{"formula": "trigonal ZrAs2O6F2", "sg": "#164", "case": "pressure: 8 GPa", "xc": "LDA", "computed band gap [eV]": 3.64}
{"formula": "Na3TeF", "sg": "Pm-3m", "case": "-0.8% biaxial strain in the (001) plane", "xc": "r2SCAN", "remark": "without LO-TO splitting", "highest zone-center phonon [cm-1]": 259}
{"formula": "orthorhombic intermetallic YHfAg4", "sg": "#65", "xc": "optB88-vdW", "computed band gap [eV]": 0.00}
{"formula": "trigonal Ga4In2PSb5", "sg": "#156", "case": "biaxial ε∥ = -2.4%, (11-20) plane", "xc": "MACE-MPA-0 (machine-learned potential)", "volume [Å³/atom]": 29.4}
{"formula": "tetragonal manganese zinc cobalt selenide MnZn2CoSe4", "sg": "#111", "case": "+1.5% [001] uniaxial strain", "xc": "AM05", "density of states within about 0.2 eV of the Fermi level [states/eV per atom]": 0.752, "spin polarisation near the Fermi level [%]": -11.27, "largest spin moment on one atom [μB]": 3.982}
{"formula": "cubic intermetallic BaCd2", "sg": "#227", "xc": "PBEsol", "volume [Å³/atom]": 28.9}
{"formula": "monoclinic magnesium lead tin sulfide MgPb2SnS4", "sg": "#10", "xc": "PBEsol", "formation energy [eV/atom]": -0.72}
{"formula": "monoclinic SiSSe", "sg": "#14", "xc": "r2SCAN+D3(BJ)", "lattice constant a [Å]": 6.661, "lattice constant b [Å]": 7.676, "lattice constant c [Å]": 6.171, "density [g/cm³]": 3.083, "mean distance to the nearest neighbour [Å]": 2.181, "β of the conventional cell [°]": 108.2, "experiment": "SiSSe (phase not stated): density 2.63 g/cm³ (orthorhombic, shock-synthesised)"}
{"formula": "monoclinic ordered Mo0.5W0.5Se3", "sg": "#12", "xc": "GAM", "formation energy [eV/atom]": 0.23}
{"formula": "rhombohedral intermetallic Ti2NiAl3", "sg": "#166", "xc": "LDA", "density of states within about 0.2 eV of the Fermi level [states/eV per atom]": 1.084}
{"formula": "orthorhombic intermetallic V5Ag", "sg": "#65", "xc": "vdW-DF", "density of states within about 0.2 eV of the Fermi level [states/eV per atom]": 1.024}
{"formula": "rhombohedral GaAl4P4As", "sg": "#160", "xc": "LDA", "electron effective mass [m_e]": 0.32}
{"formula": "hexagonal Fr6Se2IBr", "sg": "#187", "xc": "AM05", "volume [Å³/atom]": 61.2}
{"formula": "rhombohedral titanium niobium tantalum nitride Ti2NbTa3N6", "sg": "#146", "xc": "PBEsol", "volume [Å³/atom]": 10.3}
{"formula": "Ta10NiPt", "sg": "C2/m", "xc": "HSE06", "formation energy [eV/atom]": -0.14}
{"formula": "tetragonal gadolinium gold silicide GdAu2Si2", "sg": "#139", "xc": "r2SCAN", "volume [Å³/atom]": 18.5, "experiment": "volume 18.30 Å³/atom (diffraction)"}